Computed values

PBE run on TiCr₄Re₂₄ (I4̄3m) finished: a-axis length = 9.580 Å
PBEsol run on MgZn₂In₂O₆ (R3m), +1.6% biaxial strain in the (0001) plane finished: a-axis length = 3.475 Å, cell length c = 41.07 Å, crystal density = 5.577 g/cm3, nearest-neighbor distance averaged over all atoms = 2.009 Å, shortest Zn–neighbor distance in the first coordination shell = 1.941 Å, longest Zn–neighbour distance in the first coordination sphere = 2.075 Å
PBEsol run on AgCuMn₂Sb₂ (P4̄m2), +0.75% biaxial strain in the (001) plane finished: a-axis length = 3.977 Å, cell length c = 6.727 Å, crystal density = 8.192 g/cm3, nearest-neighbor distance averaged over all atoms = 2.705 Å, shortest Ag–neighbor distance in the first coordination shell = 2.805 Å, longest Ag–neighbour distance in the first coordination sphere = 2.887 Å
PBEsol run on ordered Sn₀.₅GeSi₁.₅N₄ (Pm), +2.4% biaxial strain in the (001) plane finished: a-axis length = 8.042 Å, b = 3.117 Å, cell length c = 7.960 Å, crystal density = 4.441 g/cm3, nearest-neighbor distance averaged over all atoms = 1.786 Å, shortest N–neighbor distance in the first coordination shell = 1.689 Å
PBE run on iridium (Ir) finished: a-axis length = 3.870 Å, crystal density = 22.02 g/cm3, nearest-neighbor distance averaged over all atoms = 2.737 Å, minimum distance from Ir to any other atom = 2.737 Å; vs measured: a = 3.838 Å (fcc), density = 22420 kg/m³, or 22.42 g/cm³ (at STP)
PBE run on cadmium germanium phosphide (CdGeP₂) (P4̄m2), at 2 GPa finished: a-axis length = 3.896 Å, cell length c = 5.938 Å, crystal density = 4.551 g/cm3, nearest-neighbor distance averaged over all atoms = 2.413 Å, Ge-site bond length averaged over the 4 nearest neighbours = 2.375 Å; vs measured: CdGeP2 (chalcopyrite, I-42d) at ambient pressure: density = 4.48 g/cm³
r2SCAN run on LaRhGe3 (I4mm), +1.2% biaxial strain in the (110) plane finished: a-axis length = 4.444 Å, cell length c = 10.20 Å, crystal density = 7.582 g/cm3, nearest-neighbor distance averaged over all atoms = 2.592 Å, shortest Ge–neighbor distance in the first coordination shell = 2.425 Å, longest Ge–neighbour distance in the first coordination sphere = 2.758 Å; vs measured: unstrained LaRhGe3 (I4mm): a = 4.42, c = 10.046 Å (300 K, neutron powder diffraction)
PBEsol run on Tl₂Y₂S₃O (Pm), -2% biaxial strain in the (001) plane finished: a-axis length = 6.497 Å, b = 3.728 Å, cell length c = 7.926 Å, crystal density = 6.296 g/cm3, nearest-neighbor distance averaged over all atoms = 2.577 Å, shortest Y–neighbor distance in the first coordination shell = 2.163 Å
PBEsol run on Si₂GeO₆ (C222) finished: a-axis length = 5.143 Å, b = 9.047 Å, cell length c = 5.670 Å, crystal density = 2.830 g/cm3, nearest-neighbor distance averaged over all atoms = 1.630 Å, shortest Si–neighbor distance in the first coordination shell = 1.615 Å
PBE+U run on BaVP₂O₈ (C2/c) finished: a-axis length = 17.16 Å, b = 5.245 Å, cell length c = 8.294 Å, β angle of the conventional unit cell = 114.4 °
PBEsol run on Ba2SnTiO6 (Amm2), +1% biaxial strain in the (001) plane finished: a-axis length = 8.128 Å, b = 5.838 Å, cell length c = 5.771 Å, crystal density = 6.514 g/cm3, nearest-neighbor distance averaged over all atoms = 2.126 Å, shortest Ti–neighbor distance in the first coordination shell = 1.852 Å
r2SCAN run on Ba₃TaTi₂O₉ (P4/mmm), at 9 GPa finished: a-axis length = 3.977 Å, cell length c = 11.95 Å, crystal density = 7.318 g/cm3, nearest-neighbor distance averaged over all atoms = 2.129 Å, shortest Ta–neighbor distance in the first coordination shell = 1.977 Å, longest Ta–neighbour distance in the first coordination sphere = 1.989 Å
r2SCAN run on TaW3Ag (Cm), at 2.5 GPa finished: a-axis length = 13.31 Å, b = 4.569 Å, cell length c = 2.709 Å, crystal density = 17.07 g/cm3, nearest-neighbor distance averaged over all atoms = 2.709 Å, shortest Ag–neighbor distance in the first coordination shell = 2.709 Å
r2SCAN run on Ga₆N₃P₂As (P3m1) finished: a-axis length = 3.543 Å, cell length c = 17.61 Å, crystal density = 5.180 g/cm3, nearest-neighbor distance averaged over all atoms = 2.088 Å, shortest As–neighbor distance in the first coordination shell = 2.332 Å, longest As–neighbour distance in the first coordination sphere = 2.460 Å
PBE run on V₂CoP₂ (Pnnm) finished: a-axis length = 7.280 Å, b = 10.42 Å, cell length c = 3.267 Å
PBEsol run on ordered Cd₀.₅Hg₀.₅S₀.₅Te₀.₅ (P3m1), -2% biaxial strain in the (0001) plane finished: a-axis length = 4.285 Å, cell length c = 7.290 Å, crystal density = 6.770 g/cm3, nearest-neighbor distance averaged over all atoms = 2.590 Å, shortest Te–neighbor distance in the first coordination shell = 2.748 Å, longest Te–neighbour distance in the first coordination sphere = 2.796 Å